According to r2SCAN meta-GGA, In9Ag2Eu3 (Immm) has a volume of 25.5 Å^3/atom.

At the r2SCAN+rVV10 level, NbS3Cl (P2/m) (no spin) shows a volume of 22.8 Å^3/atom.

According to r2SCANh, magnesium sesquicarbide (Pnnm) has a volume of 12.5 Å^3/atom.

According to r2SCAN meta-GGA, Fe8CrTa7Sb8 (F-43m) has a volume of 17.2 Å^3/atom.

At the r2SCAN meta-GGA level, Sn3SbO8 (Immm) shows a volume of 12.5 Å^3/atom.

At the r2SCAN+rVV10 level, ordered Cd0.5Zn0.5HfN2 (P3m1) shows a volume of 12.7 Å^3/atom.

According to r2SCAN+rVV10, ordered SiTe0.5S1.5 (P2_1) has a volume of 26.2 Å^3/atom.

According to r2SCAN+rVV10, BaCaV2O7 (Pnma) has a volume of 14.8 Å^3/atom.

At the r2SCAN meta-GGA level, Sn3RhRu2Pa3 (P-62m) shows a volume of 21.0 Å^3/atom.

According to r2SCAN+rVV10, Ta5Sb3As (Cm) has a volume of 20.1 Å^3/atom.

According to r2SCAN meta-GGA, ordered Pd2OBr0.5Cl1.5 (Imm2) has a volume of 20.3 Å^3/atom.

At the r2SCAN+rVV10 level, Cu8Li8B9C30N9I16 (P2) shows a volume of 17.2 Å^3/atom.

According to r2SCAN meta-GGA, ReRb3O5 (P2_1/c) has a volume of 22.1 Å^3/atom.

At the HSE06 hybrid DFT level, ordered Mg0.5Zn0.5S (Pmc2_1) shows a volume of 21.4 Å^3/atom.

In the lab, MnPd (P4/mmm) shows a volume of 14.84 Å³/atom (diffraction). According to r2SCAN meta-GGA, L10 MnPd (P4/mmm) has a volume of 14.7 Å^3/atom.

In the lab, CrO(OH) (Pmn21) shows a volume of 7.82 Å³/atom (diffraction). At the r2SCAN+U level, CrO(OH) (Pmn21) shows a volume of 7.8 Å^3/atom.

At the r2SCAN+rVV10 level, IrInS3 (I4_1/amd) shows a volume of 20.7 Å^3/atom.

According to r2SCAN meta-GGA, WLi2N2 (P6_3/mmc) has a volume of 8.7 Å^3/atom.

At the HSE06 hybrid DFT level, Ga2ZnGeN4 (I-42m) shows a volume of 11.3 Å^3/atom.

According to r2SCAN meta-GGA, AlPtNb4Ta2 (Pmmm) has a volume of 17.3 Å^3/atom.

According to r2SCAN meta-GGA, RbAsP2O7 (C2) has a volume of 15.8 Å^3/atom.

According to r2SCAN meta-GGA, Tm6Ca2CP6 (Fm-3m) has a volume of 23.2 Å^3/atom.

According to r2SCAN meta-GGA, FeMn4 (P2_13) has a volume of 13.5 Å^3/atom.

According to r2SCAN meta-GGA, Nb4Ca3KO12 (Im-3) has a volume of 12.4 Å^3/atom.

At the r2SCAN+U level, Ta7Cu6LuO22 (P2/c) shows a volume of 12.0 Å^3/atom.

According to r2SCAN+rVV10, Sn2GaBr5 (I4/mcm) has a volume of 29.4 Å^3/atom.

Experiment gives Ti6O (P-31c) a volume of 15.49 Å³/atom (diffraction). At the r2SCAN meta-GGA level, Ti6O (P-31c) shows a volume of 15.2 Å^3/atom.

At the r2SCAN+rVV10 level, In2Te4S (P-1) shows a volume of 33.0 Å^3/atom.

At the r2SCAN meta-GGA level, Ti4N3 (C2/m) shows a volume of 10.8 Å^3/atom.

Measurements on VO (Fm-3m) find a volume of 8.74 Å³/atom (diffraction). According to r2SCAN meta-GGA, vanadium monoxide (P6_3/mmc) has a volume of 9.7 Å^3/atom.

In experiments on PbNb2O6 (R3m), the volume is 13.62 Å³/atom (diffraction). At the HSE06 hybrid DFT level, lead metaniobate (Pbcn) shows a volume of 13.7 Å^3/atom.

According to r2SCAN meta-GGA, SnMgTeO6 (P4_2nm) has a volume of 11.3 Å^3/atom.